When Sr3Hg (Pnma) is calculated with DFT (PBE), the calculated bandgap is 0.00 eV.

When Ni3Si5B (P3m1) is calculated with DFT (PBE), the formation enthalpy is -0.20 eV atom⁻¹.

When VNi6Rh (Cmmm) is calculated with r2SCAN meta-GGA, the formation enthalpy is -0.10 eV atom⁻¹.

Experimentally, MnO (Fm-3m) has a volume of 10.97 Å³/atom (diffraction). When rock-salt manganese(II) oxide is calculated with PBE+U, the atomic volume is 11.5 Å³/atom.

In the lab, Cu2As2O7 (monoclinic) shows a density of 4.67 g/cm³. When thortveitite-type copper pyroarsenate is calculated with r2SCAN meta-GGA, the ρ_calc is 4.27 g cm⁻³, the energy above the convex hull of competing phases is 42 meV per atom and the cohesive energy is 4.11 eV atom⁻¹.

When AgTaO3 (R-3c) is calculated with r2SCANh, the calculated bandgap is 3.17 eV.

We ran r2SCAN meta-GGA on Ra3Bi2O7 (I4/mmm) and found that its net magnetization is 0.00 μB/atom.

When Ba2LuTaO6 (Fm-3m) is calculated with r2SCAN meta-GGA, the net magnetization is 0.00 μB/atom.